Compound, Symmetry, Case, Theory, Remark, Result, measured
C6H9FO4, "P212121, orthorhombic", at 6 GPa, HSE06+D3(BJ), -, volume per atom 7 Å³ per atom, "C6H9FO4 (P212121) at ambient pressure: volume = 8.98 Å³/atom (150 K, diffraction)"
Ta4Mn, "I4/m, tetragonal", lattice parameters set to Ta4Mo values, AM05, -, density of electronic states g(E) within roughly 0.2 eV on either side of the Fermi level 0.934 states/eV per atom, -
Ca3Ag2AsP3, "Cm, monoclinic", -, DFT-LDA, -, volume per atom 20 Å³ per atom, -
InAl3P3Sb, "Pmm2, orthorhombic", +1% axial strain in the [001] direction, rSCAN, -, volume per atom 24 Å³ per atom, -
Al2TeSe2, "P1, triclinic", -, MGGAC, doubtful, hole effective mass (harmonic mean over directions) 0.836 mₑ, -
ZrTaSi, "I4/mmm, tetragonal", -, GGA-PBEsol, -, density of electronic states g(E) within roughly 0.2 eV on either side of the Fermi level 0.480 states/eV per atom, -
Ag4Zn2SnSiO8, "P1, triclinic", "(100) plane strained biaxially by -2.4%, remaining dimensions unchanged", GGA-PBEsol, -, E(ε) − E(0) 12.71 meV atom⁻¹; avg. in-plane stress (+ = tension) -6.150 GPa, -
Ru2Co8Ni, "C2/m, monoclinic", -, HSE, -, calculated energy band gap 0.0 eV, -
Sc2RhCoGa4, "Amm2, orthorhombic", -, DFT-LDA, doubtful: it includes the strain energy of another functional's geometry, E_form -0.7 eV atom⁻¹, -
La3TiAl2O9, "P-3m1, trigonal", -, r²SCAN, -, volume per atom 11 Å³ per atom, -
TiZn2Al5, "C2/m, monoclinic", -, MACE-MPA-0 (machine-learned potential), doubtful, bulk elastic modulus 89 GPa, -
CoInRu4, Pm, -, MACE-MPA-0 (machine-learned potential), -, volume per atom 14 Å³ per atom, -